TiO₂ (P6₃/mmc), at 2 GPa by PBEsol (remark: without LO-TO splitting) => highest zone-center phonon frequency 1034 cm-1; vs experiment: TiO2 (rutile, P42/mnm) at ambient pressure: highest zone-centre phonon = 826 cm⁻¹ (Raman)
Li₄NCl (R3̄m), +3% (101̄0) biaxial strain, out-of-plane dimension fixed by PBEsol (remark: without LO-TO splitting) => highest zone-center phonon frequency 582 cm-1
Ta₆C (P3̄1m) by LDA (remark: without LO-TO splitting) => highest zone-center phonon frequency 736 cm-1
CeAuOS (Cmme) by SevenNet-0 (machine-learned potential) (remark: without LO-TO splitting) => highest zone-center phonon frequency 393 cm-1
P₄SO₆ (P2₁/c), at 3 GPa by PET-OMat-S+D3(BJ) (machine-learned potential) (remark: without LO-TO splitting) => highest zone-center phonon frequency 921 cm-1
Zr₂FeAu (Pmc2₁) by PET-OMat-S (machine-learned potential) (remark: without LO-TO splitting) => highest zone-center phonon frequency 212 cm-1
Pt6CoSi7 (P4/mmm) by HSE06 (remark: without LO-TO splitting) => highest zone-center phonon frequency 420 cm-1
YGeTeO₆ (P312) by MACE-MPA-0 (machine-learned potential) (remark: without LO-TO splitting) => highest zone-center phonon frequency 597 cm-1
Sr3In3Ge2TaO14 (P321) by SevenNet-0+D3(BJ) (machine-learned potential) (remark: without LO-TO splitting) => highest zone-center phonon frequency 745 cm-1
Ta₂CoCu (I4/mmm) by EAM (force field) (remark: without LO-TO splitting) => highest zone-center phonon frequency 254 cm-1
CdZnSe₂ (P3m1), -2.4% (0001) biaxial strain by PET-OMat-S+D3(BJ) (machine-learned potential) (remark: without LO-TO splitting) => highest zone-center phonon frequency 217 cm-1
HgPbSTe (R3m) by SevenNet-0 (machine-learned potential) (remark: without LO-TO splitting) => highest zone-center phonon frequency 193 cm-1
SnNi₃S₄ (P4̄3m) by GAM (remark: without LO-TO splitting) => highest zone-center phonon frequency 338 cm-1
CoNi₅Si₃ (I4̄m2) by PET-OMat-S (machine-learned potential) (remark: without LO-TO splitting) => highest zone-center phonon frequency 406 cm-1
HfSn₂GeO₈ (Cmmm) by PBEsol (remark: without LO-TO splitting) => highest zone-center phonon frequency 778 cm-1
CuAg3Al3 (R3m) by EAM (force field) (remark: without LO-TO splitting) => highest zone-center phonon frequency 280 cm-1
Pt₃PdNi₄ (Pmm2) by PET-OMat-S (machine-learned potential) (remark: without LO-TO splitting) => highest zone-center phonon frequency 248 cm-1
CO₂ (R3̄c) by r2SCAN+D3(BJ) (remark: without LO-TO splitting) => highest zone-center phonon frequency 2408 cm-1; vs experiment: CO2 (alpha-CO2 (cubic), Pa-3): highest zone-centre phonon = 2344 cm⁻¹ (film, 65 K, infrared transmission spectroscopy)
Ru by r2SCAN (remark: without LO-TO splitting) => highest zone-center phonon frequency 260 cm-1
TaRhNi₄ (F4̄3m) by PET-OMat-S (machine-learned potential) (remark: without LO-TO splitting) => highest zone-center phonon frequency 421 cm-1
Cs₄MgCdSn₂ (C2/m) by PET-MAD-S 1.6+D3(BJ) (machine-learned potential) (remark: without LO-TO splitting) => highest zone-center phonon frequency 297 cm-1
Mg₃Cd₂HgTe₆ (Cm) by PET-MAD-S 1.6 (machine-learned potential) (remark: without LO-TO splitting) => highest zone-center phonon frequency 272 cm-1
Ru3Ni (P4/mmm) by PET-OMat-S (machine-learned potential) (remark: without LO-TO splitting) => highest zone-center phonon frequency 233 cm-1
ZrSPo (Pnma) by PET-MAD-S 1.6+D3(BJ) (machine-learned potential) (remark: without LO-TO splitting) => highest zone-center phonon frequency 321 cm-1
LiSbS₂ (Pnma) by MACE-MPA-0+D3(BJ) (machine-learned potential) (remark: without LO-TO splitting) => highest zone-center phonon frequency 414 cm-1
InGaAs₂ (P3m1), at the lattice parameters of InGaSb₂ by PBEsol (remark: without LO-TO splitting) => highest zone-center phonon frequency 178 cm-1
Ag₆Pd (R3̄) by HSE06 (remark: without LO-TO splitting) => highest zone-center phonon frequency 154 cm-1
PdSnSe4 (P21/c) by rVV10 (remark: without LO-TO splitting) => highest zone-center phonon frequency 193 cm-1
Ta2NbAl5 (I4/mmm) by PET-OMAD-S (machine-learned potential) (remark: without LO-TO splitting) => highest zone-center phonon frequency 322 cm-1
Pb₂AuO₂I (R3̄m) by PBEsol (remark: without LO-TO splitting) => highest zone-center phonon frequency 563 cm-1
MgCd₃Se₃Te (Pmm2) by MACE-MPA-0 (machine-learned potential) (remark: without LO-TO splitting) => highest zone-center phonon frequency 198 cm-1
Co₄Pt₃ (I4/mmm) by PBEsol (remark: without LO-TO splitting) => highest zone-center phonon frequency 274 cm-1